Calculated properties

[r2SCAN+rVV10] Ti2Ta2AgCu5 [P4mm]: magnetic moment = 0.09 μB/atom
[vdW-DF2] IrMnLiO6 [P-31m]: magnetic moment = 0.21 μB/atom
[OFR2] PtFeRuV [Pmmm] (remark: doubtful): magnetic moment = 0.51 μB/atom
[LDA] Sn2Fe2Ag4Se7S [Pm], at 2 GPa: magnetic moment = 0.00 μB/atom
[GGA-PBEsol] AlCoRhMn [P-42m]: magnetic moment = 1.02 μB/atom
[r²SCAN] Ho2CN2O2 [P-3m1], at 10 GPa: magnetic moment = 1.14 μB/atom
[mBEEF] Sn3Ir4FeLa2 [P-4m2]: magnetic moment = 0.29 μB/atom
[r²SCAN] Cr2FeS4 [Fd-3m], -0.5% uniaxial strain along [001]: magnetic moment = 0.29 μB/atom [experiment: unstrained Cr2FeS4 (normal spinel, Fd-3m): saturation moment per atom 0.2686 μB (single crystal, 4.2 K, SQUID magnetometry)]
[PBEsol+U+SOC] CrCoPr2O6 [R-3]: magnetic moment = 0.68 μB/atom
[GGA-PBEsol] WNiO4 [P2/c], +1.5% uniaxial strain along [010]: magnetic moment = 0.33 μB/atom
[r²SCAN] Mn2Ni3Zn [P-3m1]: magnetic moment = 1.62 μB/atom
[r2SCAN+rVV10] CrMgRbCsH6 [P3m1], spins alternating (10-11) planes: magnetic moment = 0.00 μB/atom
[GGA-PBEsol] SnEu3SeTe3 [R3m]: magnetic moment = 2.62 μB/atom
[SCAN] ReLi3H6 [Fm-3m]: magnetic moment = 0.20 μB/atom
[HSE06+D3(BJ)] C8H5NiS5 [P21], at 1.5 GPa: magnetic moment = 0.05 μB/atom
[rVV10] Ni2VSe6 [C2/m]: magnetic moment = 0.16 μB/atom
[GGA-PBEsol] KWOsO6 [P312] (remark: doubtful: two programs disagree under PBEsol): magnetic moment = 0.33 μB/atom
[rVV10] VSnS2Se2 [P-3m1]: magnetic moment = 0.17 μB/atom
[PBEsol+SOC] Co5NiGe3 [P63/mcm]: magnetic moment = 0.20 μB/atom
[mBEEF] NiPd4Fe4 [I4/mmm]: magnetic moment = 1.59 μB/atom
[GGA-PBEsol] NiPdPt4 [Cmmm]: magnetic moment = 0.18 μB/atom
[r²SCAN] CrPt3 [I4/mmm], spins up-down-up-down: magnetic moment = 0.00 μB/atom [experiment: Cr0.25Pt0.75 (Pm-3m): saturation moment per atom 0.63 μB (spontaneous magnetization)]
[rSCAN] Pb2NiF6 [P-3m1]: magnetic moment = 0.22 μB/atom
[r²SCAN] Pd3Co5 [R3m]: magnetic moment = 1.34 μB/atom
[r²SCAN] Ni2PdFe2Mn [Pmmm] (remark: not the ground state): magnetic moment = 1.84 μB/atom
[HSE03] SnCo2Ni5 [I4/mmm], at 2.5 GPa: magnetic moment = 0.88 μB/atom
[GGA-PBEsol] PtFe7 [Cmmm]: magnetic moment = 2.08 μB/atom
[HSEsol] CrMnB8 [P2/m]: magnetic moment = 0.08 μB/atom
[rev-vdW-DF2] CoAuCl3 [Cmc21], on the lattice of AgCoCl3: magnetic moment = 0.60 μB/atom
[r²SCAN] Ir3PuB2 [P6/mmm], +1.6% biaxial strain in the (0001) plane: magnetic moment = 0.88 μB/atom
[LDA] CoW2Ta2 [I4/mmm], on the lattice of Ta2W2Ru: magnetic moment = 0.00 μB/atom
[LDA+U] C20H14MnO10 [P-1]: magnetic moment = 0.11 μB/atom